{"compound": "Ca3Sn2O7", "space_group": "Cmc2_1", "method": "strained cells' stresses (r2SCAN)", "longitudinal elastic constant c_l (input to AMSET) [GPa]": 241}
{"compound": "La4N3F", "space_group": "Pm-3m", "system": "spin-orbit: if heavy", "method": "DFT (r2SCAN)", "phonon-limited resistivity at 300 K along the most conductive direction (r2SCAN, with any spin-orbit correction) [μΩ-cm]": 39.57, "resistivity anisotropy ρ_max/ρ_min (r2SCAN, with any spin-orbit correction)": 1.00, "ρ_ph(77 K) from Ziman's formula (r2SCAN, with any SOC correction) [μΩ-cm]": 4.50, "r2SCAN phonon-limited temperature coefficient of resistivity α at 300 K with any correction for spin-orbit coupling [% per K]": 0.387, "Drude relaxation time at 300 K (r2SCAN, with any spin-orbit correction) [fs]": 6.2, "unscreened free-carrier plasma energy (r2SCAN meta-GGA, any SOC correction included) [eV]": 4.46}
{"compound": "BaAs2S4", "space_group": "P1", "method": "r2SCAN+rVV10", "formation enthalpy [eV/atom]": -0.8}
{"compound": "double perovskite Sr2NiWO6", "space_group": "I4/m", "method": "hybrid DFT (HSE06)", "calculated min. direct gap [eV]": 4.33, "experiment": "band gap = 3.17 eV (powder, diffuse reflectance)"}
{"compound": "ordered Mg0.2Cd0.8Te0.2S0.8", "space_group": "I-4", "method": "r2SCAN+rVV10", "rigidity modulus [GPa]": 16, "elastic modulus [GPa]": 45}
{"compound": "Pr2TeS", "space_group": "R3m", "system": "(02-21) surface", "method": "r2SCAN+rVV10", "surface formation energy [J/m^2]": 1.1}
{"compound": "ZnAlAsSe", "space_group": "R3m", "method": "strained cells' levels (r2SCAN, without spin-orbit coupling)", "conduction-band deformation potential [eV]": 5.2}
{"compound": "1T-PtTe2", "method": "r2SCAN+D4, from the Fermi surface", "average Drude plasma frequency [eV]": 3.98, "experiment": "plasma energy = 3.43 eV (in the basal plane, at 10 K, from infrared reflectivity, on a single crystal)"}